Simulation summary

LDA predicts that a two-dimensional crystal of Bi2SbGaTe6 (space group Cm) (2-layer-thick film) has an electron affinity χ of 4.87 eV. PBE gives an ordered Mg0.5Zn0.5O(11-20) slab (space group R-3m) (film 4.6 angstroms in thickness) an electron affinity χ of 4.09 eV. HSE06@PBE predicts that a Sn7S2Se5(1 1 0) slab (space group C2/m) (film 8.1 angstroms in thickness) has an electron affinity χ of 3.80 eV. LAK gives a B3 titanium monocarbide(1 1 0) slab (film 14.9 angstroms in thickness) an electron affinity χ of 3.29 eV. PBE gives a two-dimensional crystal of PbSnI4 an electron affinity χ of 3.96 eV. PBEsol predicts that the (11-20) surface of HgZnSeTe (space group P3m1) (4.3 Å film) has an electron affinity χ of 3.48 eV. PBE0@PBE predicts that the (100) surface of Ge5Si (space group Imm2) (4.0 Å film, hydrogen-capped) has an electron affinity χ of 2.44 eV. HSE06@PBE predicts that neutral selenium on the sulfur site in a sheet of WSSe (in-plane strain ε_xx = ε_yy = -1%, 36 atoms per cell) (remark: doubtful) has an electron affinity χ of 2.99 eV. PBE0@PBE gives a two-dimensional crystal of orthorhombic germanium monosulfide (space group Pnma) (3-layer-thick film) an electron affinity χ of 2.98 eV. Experimentally, GeS (Pnma) has an electron affinity of 4.11 eV (photoemission ionisation energy minus band gap). rSCAN gives a ZrSiC2(11-20) slab (space group R3m) (film 9.9 angstroms in thickness) an electron affinity χ of 2.79 eV. PBE gives the (0001) surface of ilmenite-type MgGeO3 (space group R-3) (13.9 Å film) an electron affinity χ of 2.15 eV. r2SCAN gives a zincblende Sn0.5Ge0.5(1 1 0) slab (H-capped slab of thickness 8.6 Å) an electron affinity χ of 3.63 eV. PBE gives a zinc(II) oxide(1 1 0) slab (space group F-43m) (film 9.8 angstroms in thickness) an electron affinity χ of 4.85 eV. As measured, ZnO (P63mc) has an electron affinity of 4.35 eV (approximate). PBE predicts that the (110) surface of K2NaCl3 (space group I4/mmm) (6.2 Å film) has an electron affinity χ of 1.48 eV. HSE06@PBE gives the (100) surface of GaAl2NP2 (space group I-4m2) (3.7 Å film) an electron affinity χ of 3.35 eV. r2SCAN predicts that a B2NAs(0 1 0) slab (space group C2/m) (film 6.6 angstroms in thickness) has an electron affinity χ of 4.79 eV. PBEsol gives a sheet of BiSb3Se3Te3 (remark: doubtful) an electron affinity χ of 4.75 eV. SCAN gives a two-dimensional crystal of arsenic nitride an electron affinity χ of 3.18 eV. r2SCAN gives an ordered Sn0.5Si0.5O2(0 1 0) slab (space group Cmmm) (film 6.4 angstroms in thickness) an electron affinity χ of 5.54 eV. PBEsol gives a ScZnInO4(11-20) slab (space group R3m) (film 8.5 angstroms in thickness) an electron affinity χ of 3.50 eV. r2SCAN predicts that the (11-20) surface of Ga2AlP2As (space group P3m1) (7.8 Å film) has an electron affinity χ of 4.17 eV. LDA predicts that a magnesium sulphide(10-10) slab (space group P6_3mc) (film 10.3 angstroms in thickness) has an electron affinity χ of 3.84 eV. RPBE+D3 predicts that a carbon(1 1 1) slab (space group Fd-3m) (H-capped slab of thickness 6.2 Å) has an electron affinity χ of 0.98 eV. LDA gives a two-dimensional crystal of 1T-tin(IV) selenide (2-layer-thick film) an electron affinity χ of 5.55 eV. Measurements on SnSe2 (P-3m1) find an electron affinity of 5.18 eV (n-type). PBE gives a Li3PS2Se2(1 1 0) slab (space group Fmm2) (film 14.4 angstroms in thickness) an electron affinity χ of 3.81 eV. PBE+D3 predicts that a two-dimensional crystal of BiSb3Te6 (space group Pm) (1L) has an electron affinity χ of 4.13 eV. r2SCAN predicts that a hafnium orthosilicate(0 1 0) slab (space group Cmmm) (film 6.5 angstroms in thickness) has an electron affinity χ of 4.92 eV. PBE predicts that an InGa2P2As(1 0 0) slab (space group Imm2) (film 6.1 angstroms in thickness) has an electron affinity χ of 4.62 eV. TPSS gives a Hf2N2O(1 0 1) slab (space group I4/mmm) (film 3.7 angstroms in thickness) an electron affinity χ of 1.96 eV. PBE predicts that a HInO2(1 0 0) slab (space group Pmn2_1) (film 5.0 angstroms in thickness) has an electron affinity χ of 4.73 eV. HSE06 gives a two-dimensional crystal of BiI3-type vanadium(III) bromide (1L) an electron affinity χ of 4.98 eV. PW91 predicts that an orthorhombic NaO4Cl(0 0 1) slab (space group Cmcm) (film 14.2 angstroms in thickness) has an electron affinity χ of 1.70 eV.